Nb (Im-3m): theory against experiment

Bulk modulus. Calculations give 178 GPa with r2SCAN+D4, 182 GPa with r2SCAN+D3, 183 GPa with PBE+D3, 182 GPa with revTPSS, 153.2 GPa with ADP (force field), 170.7 GPa with PBE, 185.5 GPa with vdW-DF-cx, 182 GPa with HSE06, 177 GPa with PBEsol, Reuss's bound at 300 K, on the crystal relaxed again in that, 179 GPa with vdW-DF3-opt2, 183.4 GPa with PBEsol, 170 GPa with r2SCAN, Reuss's bound at 300 K, 192.2 GPa with LDA and 176 GPa with r2SCAN. Experiment gives 171.8 GPa (bcc, 298 K, derived from single-crystal elastic constants), 170.3 GPa (bcc) and 163.78 GPa (298 K).

Volume. Calculations give 17.17 Å³/atom with LDA+SOC, 17.11 Å³/atom with LDA, 17.73 Å³/atom with revTPSS, 18.01 Å³/atom with r2SCAN, 18.1 Å³/atom with PBE, 18 Å³/atom with rev-vdW-DF2, 17.92 Å³/atom with r2SCAN+D4, 17.7 Å³/atom with PBEsol+SOC, 17.91 Å³/atom with HSE06, 18.12 Å³/atom with PBE+SOC, 18.2 Å³/atom with BEEF-vdW, 17.94 Å³/atom with HISS+SOC, 18.06 Å³/atom with optB88-vdW and 17.77 Å³/atom with vdW-DF3-opt2. Measurements give 18.56 Å³/atom (diffraction), 18.07 Å³/atom (diffraction) and 17.98 Å³/atom (diffraction).

Transverse speed of sound. Calculations give 2.453 km/s with ADP (force field), 1.796 km/s with PBE, 1.89 km/s with revPBE+D3, 1.7 km/s with r2SCAN+D3, 1.6 km/s with LDA, 1.63 km/s with r2SCAN, 1.405 km/s with optB88-vdW, 1.772 km/s with WC, 1.75 km/s with vdW-DF-cx, 1.66 km/s with rev-vdW-DF2, 1.97 km/s with revTPSS, 1.69 km/s with vdW-DF3-opt2, 2.05 km/s with rVV10 and 1.839 km/s with PBEsol. Experiment gives 2100 m/s, or 2.1 km/s (bcc), 2092 m/s, or 2.092 km/s (293 K), 2090 m/s, or 2.09 km/s and 2.039 km/s (bcc, polycrystal, textured, <110> along BD).

Cohesive energy. Calculations give 6.43 eV/atom with r2SCAN, 6.77 eV/atom with r2SCAN+rVV10 and 6.99 eV/atom with PBE. In the lab it is 721.3 kJ/mol, or 7.476 eV per atom (enthalpy of atomisation).

Resistivity times mean free path. Calculations give 3.841 10⁻¹⁶ Ω m² with PBEsol, 3.859 10⁻¹⁶ Ω m² with SG4, 3.847 10⁻¹⁶ Ω m² with AM05, 3.835 10⁻¹⁶ Ω m² with PW91, 4.104 10⁻¹⁶ Ω m² with vdW-DF2, 3.766 10⁻¹⁶ Ω m² with LDA, 4.001 10⁻¹⁶ Ω m² with revPBE, 3.953 10⁻¹⁶ Ω m² with PBE, 3.926 10⁻¹⁶ Ω m² with rev-vdW-DF2, 3.968 10⁻¹⁶ Ω m² with SCAN, 3.965 10⁻¹⁶ Ω m² with r2SCAN, 3.906 10⁻¹⁶ Ω m² with revTPSS, 3.778 10⁻¹⁶ Ω m² with BLYP and 4.279 10⁻¹⁶ Ω m² with LAK. Experiment gives 3.72 10⁻¹⁶ Ω m² (the material constant of Mayadas et al.) and 3.7 10⁻¹⁶ Ω m² (the empirical constant of Goodman and Kuhn).

Electron-phonon coupling. Calculations give 1.388 with PBEsol, 1.581 with r2SCAN and 1.6 with linear response in r2SCAN. Experiment gives 0.98 (tunnelling), 1.2 (tunnelling) and 1.04 (bcc, tunnelling, proximity electron tunneling spectroscopy).

Poisson's ratio. Calculations give 0.419 with AM05, 0.433 with optB86b-vdW, 0.433 with r2SCAN+D3, 0.422 with PBEsol, 0.428 with WC, 0.46 with SCAN, 0.428 with PET-OMAD-S (machine-learned potential), 0.434 with r2SCAN+D4, 0.451 with optB88-vdW, 0.338 with GFN1-xTB (tight binding), 0.438 with r2SCAN, 0.442 with LDA, 0.413 with MEAM (force field) and 0.423 with PBE. In the lab it is 0.397 (293 K, isotropic aggregate) and 0.38.

Superconducting temperature. Calculations give 14 K with r2SCAN, by McMillan's formula, 16.8 K with anisotropic Eliashberg theory in r2SCAN, 16 K with r2SCAN, by Allen and Dynes formula, 17 K with r2SCAN and 16.5 K with isotropic Eliashberg theory in r2SCAN. In the lab it is 9.2 K (zero field).

Grüneisen parameter at 300 K. Calculations give 1.747 with r2SCAN, 1.645 with LDA, 1.701 with PBE, 1.665 with PBEsol and 1.617 with PET-OMAD-S (machine-learned potential). In the lab it is 1.7 and 1.59 (298 K, ultrasonic bulk modulus with handbook expansion and heat capacity).

C12. Calculations give 128 GPa with RPBE, 138 GPa with r2SCAN, 147.6 GPa with HSE06, 145 GPa with revPBE+D3, 123 GPa with PET-OMAD-S (machine-learned potential), 141 GPa with r2SCAN+D3, 128 GPa with LAK, 144 GPa with vdW-DF-cx, 129.6 GPa with revPBE, 143 GPa with PBEsol, 132.7 GPa with PBE, 120.2 GPa with MACE-MPA-0 (machine-learned potential), 135 GPa with BEEF-vdW and 152.5 GPa with LDA. Experiment gives 134 GPa (single crystal, 298 K, adiabatic).